| Crystal | Symmetry | Case | Method | Remark | Result | measured |
|---|---|---|---|---|---|---|
| Mg6TiO8 | Fm-3m | - | HSE06 | - | mean atomic volume 9.9 Å³ per atom | - |
| SiHBr3 | P63 | at 4 GPa | rVV10 | - | lowest ω<sub>opt</sub>(Γ) (< 0 if imaginary) 58.75 cm^-1 | - |
| Cu<sub>2</sub>In<sub>3</sub>Sn intermetallic | Cmmm | - | HSE06 | - | mean atomic volume 21.5 Å³ per atom | - |
| Sc3Sb2Te | P63/mmc | +2% uniaxial strain along [1-100], other dimensions held | MACE-MPA-0 (machine-learned potential) | - | E<sub>strained</sub> − E<sub>unstrained</sub> 3.207 meV atom⁻¹; stress along the uniaxial loading direction (positive for tension) 1.964 GPa | - |
| Ba<sub>2</sub>SrIn<sub>3</sub>Ge<sub>3</sub>H<sub>3</sub> | R3 | - | PBEsol | doubtful | m<sub>e</sub>* 0.07 m₀ | - |
| In<sub>2</sub>Ga<sub>3</sub>N<sub>4</sub>Sb | R3m | - | r2SCAN | - | density of states within about 0.2 eV of the Fermi energy 0.107 states/eV per atom | - |
| MnFe6Al5 | Cmmm | - | MACE-MPA-0 (machine-learned potential) | - | formation energy per atom -0.27 eV per atom | - |
| MgCd<sub>5</sub>Se<sub>6</sub> (magnesium cadmium selenide) | P-62m | - | PBEsol | - | formation energy per atom -0.59 eV per atom | - |
| urea (CH<sub>4</sub>N<sub>2</sub>O) | - | at a pressure of 1 GPa | rVV10 | - | mean atomic volume 8.5 Å³ per atom | CH4N2O (P-421m) at ambient pressure: volume 9.11 Å³/atom (293 K, diffraction) |
| ZrFe<sub>2</sub>Ge (zirconium iron germanide) | Fm-3m | - | r2SCAN | - | harmonic average of the effective mass of holes over crystal directions 0.368 m₀; Hill shear modulus 116.6 GPa; modulus of elasticity (Hill average) 294.3 GPa; elastic constant C<sub>11</sub> 373.5 GPa; elastic constant C<sub>12</sub> 122.5 GPa | - |
| B7N2P5 | I-4m2 | - | r2SCAN | - | m<sub>e</sub>* 0.32 m₀ | - |
| Pd<sub>2</sub>Ge<sub>3</sub> (palladium germanide) | P6<sub>3</sub>/mmc | - | PET-OMAD-S (machine-learned potential) | - | Hill shear modulus 19.62 GPa; modulus of elasticity (Hill average) 55.75 GPa; elastic constant C<sub>11</sub> 131.4 GPa; elastic constant C<sub>12</sub> 114.7 GPa; elastic constant C<sub>13</sub> 95.54 GPa; elastic constant C<sub>33</sub> 188.6 GPa | - |
| Ba<sub>3</sub>Mo<sub>2</sub>O<sub>9</sub> (barium molybdenum oxide) | R-3m | - | GW (G₀W₀@r2SCAN) | - | computed E<sub>g</sub> 3.62 eV | - |
| InB<sub>6</sub>N<sub>4</sub>As<sub>3</sub> | Imm2 | -0.8% biaxial strain parallel to (010) | PET-OMAD-S (machine-learned potential) | - | mean atomic volume 10.0 Å³ per atom | - |
| BaPbAl4S8 | P422 | +3% biaxial strain in the (100) plane, other dimensions held | PBEsol | - | E<sub>strained</sub> − E<sub>unstrained</sub> 12.75 meV atom⁻¹; ⟨σ<sub>∥</sub>⟩ (tension positive) 2.782 GPa | - |
| CrBrI<sub>2</sub> | Amm2 | - | r2SCAN | not the ground state; doubtful | harmonic average of the effective mass of holes over crystal directions 1.234 m₀ | - |
| Zn<sub>3</sub>Cd<sub>5</sub>Se<sub>4</sub>Te<sub>4</sub> | Cm | - | TPSS | - | m<sub>e</sub>* 0.07 m₀ | - |
| AlB2-type MgB<sub>2</sub> | P6/mmm | - | PBEsol | - | bulk modulus B 151 GPa | bulk modulus 142.5 GPa (ceramic, resonant ultrasound spectroscopy) |
| C4H3Cl2NS | P21/c | at 1.5 GPa | r2SCAN+D3(BJ) | - | mean atomic volume 12.9 Å³ per atom | C4H3Cl2NS (P21/c) at ambient pressure: volume 15.05 Å³/atom (293 K, diffraction) |
| Sr<sub>3</sub>Bi<sub>2</sub>Se<sub>6</sub> (strontium bismuth selenide) | R-3m | uniaxially strained by -1.2% along [1-100] | r2SCAN+D3(BJ) | - | average strain perpendicular to the loading direction 0.378 % | - |
| Li2YLuS4 | I-4m2 | - | PBEsol | - | computed E<sub>g</sub> 1.77 eV | - |
| KAlSe2 | I-42d | at 6 GPa | r2SCAN | - | mean atomic volume 24.2 Å³ per atom | - |
| C<sub>7</sub>H<sub>6</sub>ClNO<sub>4</sub>S | P-1 | uniaxially strained by -1.5% along [001] | GAM | doubtful: the cell may not be fully relaxed | computed E<sub>g</sub> 2.57 eV | - |
| Nb<sub>2</sub>MnFeIr<sub>2</sub>Al<sub>2</sub> | P-4m2 | - | PBEsol | - | lattice parameter along the a axis 4.280 Å; lattice parameter c 6.069 Å; crystallographic density D<sub>x</sub> 10.98 g/cm³; ⟨d<sub>NN</sub>⟩ 2.621 Å; shortest center-to-vertex distance in the Fe coordination polyhedron 2.619 Å; largest Fe–ligand distance in the first coordination shell 2.623 Å | - |